How well do first-principles methods describe skutterudite LaRu4As12?

Debye temperature: calculated: DFT-PBE 387.9 K; PET-OMAD-S (machine-learned potential) 396.4 K; DFT-r2SCAN 410 K | measured: 355 K (polycrystal, calorimetric, relaxation calorimetry)
Lattice constant a: calculated: DFT-r2SCAN 8.545 Å; DFT-PBEsol 8.499 Å | measured: 8.508 Å (filled skutterudite)
Band gap: calculated: PW91 0.00 eV; DFT-PBE 0.00 eV; DFT-r2SCAN 0.00 eV; DFT-PBEsol 0.00 eV; rSCAN 0.00 eV | measured: 0 eV (filled skutterudite, a metal, no gap)